DFT results

Formula; Space group; Case; Method; Remark; Result; measured
zinc-blende-type GaN alloyed with Zn and Hf at cation fractions of 12.5% and 12.5%, respectively; -; fully relaxed, single Ga36Zn6Hf6N48 SQS; DFT (PBEsol); not checked against measurements; a 4.561 Å; -
rs-AlN with 33.3 cation% Sc; -; fully relaxed, single Al32Sc16N48 SQS; r²SCAN+rVV10; -; a 4.212 Å; -
CrB-type ScSi; Cmcm; axes c < a < b; DFT (r2SCAN); -; "lattice constant a 3.992 Å; b 9.891 Å; lattice constant c 3.663 Å"; a = 3.988, b = 9.882, c = 3.659 Å (powder, experimental cell quoted from ICSD 42946, on the paper's own axes)
Ruddlesden-Popper phase Sr2TiO4 with 1 Pb substituted for Sr in a cell of 4 formula units; -; stress-free, space group Cm, the ideal Ruddlesden-Popper cell's axes a ≤ b; DFT-LDA; not checked against measurements; "lattice constant a 3.837 Å; b 3.841 Å; lattice constant c 12.423 Å; formula unit volume Vfu 91.54 Å^3; mean octahedron–anion–octahedron bond angle 178.0 degrees; max(abs(α − 90°), abs(β − 90°), abs(γ − 90°)) 0.4 degrees"; -
Hf0.5Zr0.5O2:Ba (Pca2₁, 3.12% cation-site substitution, 1.56% of O sites vacant for charge balance); -; (111) epitaxial film, 0% biaxial strain, alloy modeled by one Zr16Hf15BaO63 SQS; DFT (PBEsol); not checked against measurements; "a 5.261 Å; lattice parameter b 5.040 Å; c 5.080 Å"; -
layered hexagonal AlN doped with 16.7 cat% B, held flat; -; in-plane lattice fixed to that of wurtzite (0001) at +2% biaxial strain, one Al40B8N48 special quasirandom structure; r²SCAN+rVV10; not checked against measurements; "a 3.079 Å; c 4.618 Å"; -
Hf0.5Zr0.5O2 (polar orthorhombic, No. 29) doped with Y and Ta on 6.25% and 6.25% of the cation sites respectively; -; (001) epitaxial film, -2% biaxial strain, alloy modeled by one Hf14Zr14Y2Ta2O64 SQS; DFT (r2SCAN); not checked against measurements; "a 5.167 Å; lattice parameter b 4.960 Å; c 5.156 Å"; -
wurtzite Al0.75Sc0.25N with Hf on 8.33% of the cation sites and C on 8.33% of the anion sites; -; stress-free, one quasi-random Al32Sc12Hf4C4N44 cell; hybrid DFT (HSE06); not checked against measurements; "a 3.294 Å; c 4.951 Å"; -